Simulation summary

Crystal	Symmetry	System	Theory	Theoretical band gap [eV]	measured
Au (gold)	-	(10-11) facet, 12.1 Å thin film	HSE06	0.00	bulk Au (Fm-3m): band gap = 0 eV (a metal, no gap)
HfO2	P42/nmc	-	GW (G0W0 from r²SCAN)	6.33	HfO2 (phase not stated): band gap = 6.0 eV (gate dielectric)
monoclinic ScVO<sub>4</sub> (scandium orthovanadate)	P2/c, monoclinic	(010) facet, 5.2 Å thin film	r2SCAN	3.19	bulk ScVO4 (I41/amd): optical gap = 3.49 eV (77 K, lowest band of the luminescence excitation spectrum)
In2Ga2PSb3	P3m1	(11-20) surface, 8.7 Å film	r²SCAN+D3(BJ)-ATM	1.23	-